Calculated properties

Formula & Space group & Case & Theory & Remark & Result & lab value \\
\hline
Al4CeCo & No. 51 & - & DFT (PBEsol) & - & formation energy -0.47 eV/atom & - \\
Ba3HfO15Ta4 & No. 7 & - & r2SCAN+rVV10, without spin-orbit coupling, over all directions & - & mean electron effective mass 1.08 m_e & - \\
O48RuSi15Zn16 & No. 1 & - & r2SCAN meta-GGA & - & density 4.35 g/cm³; energy above competing phases 65 meV/atom; cohesive energy 5.31 eV/atom & - \\
AuGa6Sr & No. 123 & - & r2SCAN meta-GGA & - & density 7.24 g/cm³; energy above competing phases -7 meV/atom; cohesive energy 3.17 eV/atom; states at Fermi level 0.29 per eV per atom & - \\
Nb5S2Se2 & No. 12 & - & r2SCAN+rVV10 & - & volume 17.8 Å³/atom & - \\
CsGdHgTe3 & No. 63 & - & r2SCAN+rVV10 & - & formation energy -1.18 eV/atom & - \\
Ba2CuPd & No. 160 & - & r2SCAN+rVV10 & - & bulk modulus 20 GPa & - \\
CoIrV6 & No. 200 & (312) facet & r2SCAN meta-GGA & - & surface energy 3.10 J/m2 & - \\
half-Heusler NiSbTm & - & (100) facet, spin-paired calculation & r2SCAN meta-GGA & may be polar & surface energy 1.42 J/m2 & - \\
Mg3N2 & No. 164 & - & r2SCAN meta-GGA & - & net magnetic moment 0.00 μB/atom & - \\
Ag3LaSn2 & No. 191 & - & r2SCAN+rVV10 & - & density 8.39 g/cm³; energy above competing phases 207 meV/atom; cohesive energy 3.65 eV/atom; states at Fermi level 0.50 per eV per atom & - \\
Y5Re2O12 & C2/m & - & r2SCAN meta-GGA & - & shear modulus 80 GPa; Young's modulus 209 GPa & - \\
GaNV3 & No. 63 & (130) facet & r2SCAN meta-GGA & - & surface energy 1.78 J/m2 & - \\
gamma-N4Sn3 & - & - & HSE06 hybrid DFT & - & theoretical least direct gap 1.77 eV; density 7.51 g/cm³; energy above competing phases 237 meV/atom & band gap = 1.6 eV (γ, spinel, direct, approximate), density = 7.42 g/cm³ (γ, spinel) \\
CsCl-type ZnZr & - & (211) facet & DFT-LDA & - & work function 4.03 eV & - \\
AlIr2Mg & No. 225 & - & r2SCAN meta-GGA & - & theoretical band gap 0.00 eV & - \\
MoW & No. 65 & (110) facet & r2SCAN meta-GGA & - & surface energy 3.44 J/m2 & - \\
CdHgO2 & No. 12 & (010) facet & r2SCAN+rVV10 & - & surface energy 0.97 J/m2 & - \\
MoO6Sr2Zn & No. 14 & - & HSE06 hybrid DFT & - & theoretical band gap 3.63 eV & MoO6Sr2Zn (I4/m): band gap = 2.7 eV (powder, diffuse reflectance) \\
chalcopyrite As2BeGe & - & - & derived from HSE06, and from the study of doping limits (r2SCAN, against HSE06's band edges) & - & span between the two doping limits 1.60 eV & - \\
C4Hf3Mo & No. 166 & - & r2SCAN meta-GGA & - & shear modulus 201 GPa; Young's modulus 484 GPa & - \\
AuInSe2 & No. 72 & - & r2SCAN+rVV10 & - & formation energy -0.44 eV/atom & - \\
Al2Mo & No. 63 & (131) facet, slab: large & RPBE & - & adsorption energy of OH by RPBE -1.082 eV & - \\
AgPS & Pnma & - & G0W0 from r2SCAN (with r2SCAN's spin-orbit coupling added) & - & theoretical least direct gap by G0W0 with spin-orbit coupling 1.17 eV; theoretical excess of the least direct gap over the band gap by G0W0 with spin-orbit coupling 0.17 eV & - \\